When Au2CuSn3 (space group P-3m1) (-0.75% uniaxial strain along [0001]) is calculated with DFT-PBEsol, the density of states within about 0.4 eV of the Fermi level is 0.344 states/eV per atom, the energy relative to the unstrained cell is 0.577 meV/atom and the uniaxial stress, positive in tension is -1.121 GPa. We ran PBE+D3(BJ) on ScVAs2I2 (space group Cm) and found that its mean distance from the Sc site to its first shell of neighbours is 2.655 Å. When NiS<sub>2</sub>O<sub>5</sub> (space group C2/c, #15) is calculated with PBE+U, the lattice constant a is 7.664 Å, the lattice constant b is 10.24 Å, the lattice constant c is 5.947 Å and the β of the conventional cell is 117.5 °. When SbInNi<sub>2</sub>O<sub>6</sub> (space group R3, #146) (+3% biaxial strain in (0001), no Poisson relaxation) is calculated with HSE03, the calculated smallest direct gap is 2.288 eV and the largest spin moment on one atom is 1.704 μB. Experiment gives unstrained SbInNi2O6 (trigonal corundum-related Ni3TeO6 type, R3) an ordered moment of 1.89 μB (for Ni, 1.7 K, neutron powder diffraction). We ran DFT-PBEsol on ordered Mg<sub>0.25</sub>Zn<sub>0.75</sub>O (space group P3m1, #156) (biaxial ε<sub>∥</sub> = -1.2%, (11-20) plane) and found that its strain normal to the (11-20) plane is 1.362 %. When copper(I) tetrathiophosphate (Cu<sub>3</sub>PS<sub>4</sub>) (space group Pm, #6) is calculated with DFT-PBEsol, the volume is 17.0 Å³ per atom. Experimentally, Cu3PS4 (Pmn21) has a volume of 17.52 Å³/atom (diffraction). We ran DFT (r2SCAN) on CuNi<sub>3</sub>Zn<sub>4</sub> (space group I4/mmm, #139) and found that its volume is 11.8 Å³ per atom. When orthorhombic NiGe (space group Pnma) (+0.8% biaxial strain in the (001) plane) is calculated with PET-OMAD-S (machine-learned potential), the energy relative to the unstrained cell is 1.120 meV/atom and the mean in-plane stress, positive in tension is 1.688 GPa. We ran HSEsol on Cu3PSe4 (space group Pmn21) (-0.5% biaxial strain in the (100) plane) and found that its calculated smallest direct gap is 1.090 eV. Experimentally, unstrained Cu3PSe4 (Pmn21) has a band gap of 1.35 eV (optical band gap). When SnSi3C2Ge2 (space group Pm) is calculated with GFN1-xTB (tight binding), the volume is 16.3 Å³ per atom. We ran DFT (LDA) on B<sub>4</sub>N<sub>3</sub>P (space group P3m1, #156) and found that its volume is 7.0 Å³ per atom. When InAl2 (space group I4/mmm) (at 8 GPa) is calculated with DFT-PBEsol (remark: doubtful), the mean Fermi velocity is 11.75 10⁵ m/s.